DFT results

Within DD-r²SCANH, Sc substituting for Ca (9-fold site) in Ca3Mg2Cu2As4 (P-3m1) (1 in 9) (remark: doubtful) is found to have a calculated width of the largest electronic gap close to EF of 0.457 eV, a net μ_spin per cell of 0.500 μB and a maximum local spin moment of 0.192 μB.

Zn_Ga (site 5 of 8) in Ga8P2As5Sb (Pm, #6) (1 of 16 replaced) was studied in DFT-HSE06, where its calculated width of the largest electronic gap close to EF equals 0.722 eV and its calculated energy gap between occupied and unoccupied states equals 0.000 eV.

Within DFT-PBEsol, Pt_Ag in monoclinic Ag2CO3 (1 of 12 replaced) is found to have a calculated width of the largest electronic gap close to EF of 0.590 eV and a calculated energy gap between occupied and unoccupied states of 0.065 eV. Experiment gives undoped Ag2CO3 (monoclinic, P21/m) a band gap of 2.5 eV.

Within M06-HF, Hg substituting for Cd (next to 2 Se and 2 Te) in MgCd2SeTe2 (Imm2) (1 in 10) is found to have a calculated width of the largest electronic gap close to EF of 6.382 eV and a calculated energy gap between occupied and unoccupied states of 6.382 eV.

Ba2LaRuO6 (P-1, #2) was studied in DFT-HSE06 (remark: not the ground state), where its calculated width of the largest electronic gap close to EF equals 2.231 eV and its calculated energy gap between occupied and unoccupied states equals 2.231 eV.

Within BEEF-vdW, a neutral Se vacancy (next to 2 Mg, 3 Na and 1 Zr) in Na2MgZrSe4 (P2/m) (32-atom cell) is found to have a calculated width of the largest electronic gap close to EF of 1.398 eV and a calculated energy gap between occupied and unoccupied states of 0.000 eV.

Within HSE06+D3(BJ), Cd2Sn4Zn2O7N (Cm, #8) (pair arrangement: intermediate) is found to have a calculated width of the largest electronic gap close to EF of 1.132 eV and a calculated energy gap between occupied and unoccupied states of 1.132 eV.

Within DFT-HSE06, In2S3 (R-3c) is found to have a calculated width of the largest electronic gap close to EF of 1.451 eV and a calculated energy gap between occupied and unoccupied states of 1.451 eV. In experiments on In2S3 (beta, tetragonal, I41/amd), the band gap is 2.0 eV (single crystal, optical absorption).